Crystal, Space group, Case, observed, Theory, Remark, Result
CsTlRuF6, #216, -, -, PBEsol, -, calculated band gap 0.00 eV
Ta2HfS2Se4, P3m1, -, -, OFR2, -, DOS within ~0.2 eV of E_F 0.600 states/eV per atom
Ni2Au, P-3m1, on the lattice of Rh2Au, -, r2SCAN, doubtful, magnetization M 0.50 Bohr magnetons per atom
Pt2Ni9Ge, #139, "I4/mmm ordering, 56% unlike pairs", -, r2SCAN+rVV10, -, DOS within ~0.4 eV of E_F 0.949 states/eV per atom; spin polarization P close to the Fermi level -56.74 %; highest spin moment of any atom 0.807 μ_B
Te2O2SeS, #6, (001) plane strained biaxially by +2%, -, SevenNet-l3i5+D3(BJ) (machine-learned potential), doubtful: it relaxed to a cell whose proportions differ from the given one's by over 8%, cell volume per atom 18.1 Å³/atom
HfCr3C2N2, #166, -, -, r2SCAN, not the ground state; doubtful, G_Hill 156.9 GPa; E_Hill 386.0 GPa; elastic stiffness constant C11 464.4 GPa; elastic stiffness constant C12 137.6 GPa; elastic stiffness constant C13 125.6 GPa; elastic stiffness constant C33 442.8 GPa
Be2PN3, #36, -, -, PBEsol, -, formation energy -1.09 eV atom⁻¹
marcasite-type RuN2, -, -, -, TPSS, -, DOS within ~0.2 eV of E_F 0.383 states/eV per atom
Ga3Al5PAs7, R3m, at 4.5 GPa, -, HSE06, -, unit-cell parameter a 3.925 Å; unit-cell parameter c 76.89 Å; crystallographic density D_x 4.367 g/cm^3; average nearest-neighbor distance ⟨d_NN⟩ 2.396 Å; distance from gallium to the closest atom in its first coordination shell 2.336 Å; distance from Ga to its farthest first-shell neighbor 2.416 Å
Ba5CuZn4, #123, -, -, PBEsol, -, formation energy -0.07 eV atom⁻¹
Hf4ZrTiN4O6, Cm, at 2 GPa, -, r2SCAN, -, onset of the high-absorption region (α ≥ 10/μm) 2.957 eV; reflectivity at 589 nm 18.80 %; refractive index at a wavelength of 589 nm 2.531; Im(ñ) at 589 nm 0.000; refractive index at a wavelength of 193 nm 2.466; Im(ñ) at 193 nm 1.055
ZrSe3, P21/m, +2% biaxial strain in the (001) plane, unstrained ZrSe3 (P21/m): volume 23.89 Å³/atom (diffraction), r2SCAN+D3(BJ), -, cell volume per atom 24.6 Å³/atom